Simulation summary

Task: estimate the r2SCAN+U result for MgCoO₂ (P2₁/m).
Answer: D_calc 5.04 g/cm3 and ΔE vs. competing phases 4 meV/atom

Task: estimate the hybrid DFT (HSE06) result for KCuTe (P6₃/mmc).
Answer: calculated band-gap energy 1.65 eV

Task: estimate the r2SCAN+U result for TmCrF6 (Fm-3m) (remark: 4f moments left out).
Answer: magnetization M 0.00 μB per atom

Task: estimate the r2SCAN+U result for Ca₅V₃O₁₂ (Pnma).
Answer: average volume per atom 14.1 Å^3/atom

Task: estimate the DFT (r2SCAN) result for a (201̄)-oriented surface of GePN₃ (P2₁).
Answer: E_surf 1.52 J m⁻²

Q: What does DFT (r2SCAN) give for the (10-10) surface of TaOs3 (P63/mmc)?
A: The E_surf is 2.85 J m⁻².

Q: What does a photovoltaic cell's simulation (drift-diffusion, with HSE06's gap and AMSET on r2SCAN's bands) give for chalcopyrite CdSiAs₂ (I4̄2d)?
A: The η_cell under lamp irradiation is 19.31 %, the FF (lamp illumination) is 72 %, the short-circuit responsivity under the lamp spectrum is 473 mA/W and the Voc under lamp light is 0.56 V.

Task: estimate the DFT (r2SCAN) result for Mn₂VAl (Fm3̄m).
Answer: maximum magnetic moment on an individual atom 3.29 μB, magnetization 0.88 T and modulus of the electron spin polarization P(EF) 12 %
In experiments on it, the ordered moment is 1.5 μB (L21, for Mn, 298 K, neutron powder diffraction) and the saturation moment per atom is 0.4575 μB (polycrystal, 5 K, SQUID VSM magnetisation).

Task: estimate the DFT (r2SCAN) result for CaIrF₆ (R3̄) (remark: the magnetic order is undecided).
Answer: magnetization M 0.12 μB per atom

Q: What does DFT (r2SCAN) give for Pb₂ScSbO₆ (Imm2)?
A: The calculated band-gap energy is 3.35 eV.

Q: What does DFT (r2SCAN) give for a (011)-oriented surface of TiCu₃ (Pmmn)?
A: The work function is 4.74 eV.

Q: What does the RPA on the volume (on r2SCAN's orbitals) give for ZrFeCo (Imma)?
A: The RPA atomic volume is 14.41 Å^3/atom.

Q: What does DFT (r2SCAN) give for a (211)-oriented surface of Ni₇O₈ (Fm3̄m)?
A: The E_surf is 1.94 J m⁻².

Q: What does DFT (r2SCAN) give for CaRuO₄ (P1̄)?
A: The D_calc is 4.45 g/cm3, the ΔE vs. competing phases is 14 meV/atom and the energy of cohesion is 5.10 eV/atom.

Q: What does the RPA on the spins' coupling (on r2SCAN+U's orbitals) give for CrGeSbO₆ (P4̄2₁m)?
A: The energy of antiparallel relative to parallel spins in the random phase approximation is -8 meV per magnetic atom and the superexchange interaction via one bridging anion in the random-phase approximation is -1.9 meV.

Q: What does the RPA on formation and cohesion (on r2SCAN's orbitals) give for Bi4Au3O12 (Im-3)?
A: The RPA atomization energy per atom is 3.28 eV/atom and the RPA-calculated E_form is -0.68 eV/atom.

Q: What does DFT (r2SCAN) give for Sc₄Ni₃Si (Pmm2)?
A: The calculated band-gap energy is 0.00 eV.

Task: estimate the a learned potential, Reuss's bound at 300 K, on a structure that the potential relaxed and DFT didn't result for Mg₂GaSbN₄ (Pc).
Answer: MLFF Reuss bound on the bulk modulus at T = 300 K 140.2 GPa

Task: estimate the DFT (r2SCAN) result for half-Heusler TiRhSb (F4̄3m).
Answer: G 62 GPa and elastic modulus 164 GPa

Task: estimate the r2SCAN+rVV10 result for a (001)-oriented surface of SnI₂Br₂ (C2/c).
Answer: E_surf 0.10 J m⁻²

Task: estimate the DFT (r2SCAN) result for perovskite SrVO₃.
Answer: B0 198 GPa

Task: estimate the DFT (r2SCAN) result for a (102)-oriented surface of ZrP₂ (Pnma).
Answer: E_surf 1.20 J m⁻²

Task: estimate the DFT (r2SCAN) result for the (110) surface of RuTaO4 (I41md).
Answer: work function 6.28 eV

Task: estimate the r2SCAN+rVV10 result for Hg3Ga2Se6 (R3).
Answer: E_f -0.42 eV/atom

Task: estimate the DFT (PBEsol) result for Y₃FeAl₃Si₂ (P6̄2m).
Answer: full-QHA αV/3 at 300 K (PBEsol) 10.4 ppm/K and absolute ratio of negative- to positive-Grüneisen mode contributions to thermal expansion at 300 K (PBEsol) 0.00 %

Task: estimate the DFT (r2SCAN) result for CsCO2F (P21/m).
Answer: D_calc 2.99 g/cm3, ΔE vs. competing phases 2 meV/atom and energy of cohesion 4.93 eV/atom

Q: What does the RPA on formation and cohesion (on r2SCAN's orbitals) give for BiScO₄ (Cmmm)?
A: The RPA atomization energy per atom is 4.85 eV/atom and the RPA-calculated E_form is -2.14 eV/atom.

Q: What does DFT (r2SCAN) give for Tl₂HgSiSe₄ (I4̄2m)?
A: The B0 is 29 GPa.

Task: estimate the DFT (r2SCAN) result for double perovskite Ba₂MgTeO₆.
Answer: calculated band-gap energy 2.91 eV

Task: estimate the DFT (r2SCAN) result for antiperovskite Fe₃RhN.
Answer: E_f -0.14 eV/atom

Q: What does r2SCAN+U give for Li₅Ni₂Fe₅O₁₂ (P2/m)?
A: The E_f is -1.80 eV/atom.

Task: estimate the DFT (r2SCAN) result for α-LiSiON.
Answer: magnetization M 0.00 μB per atom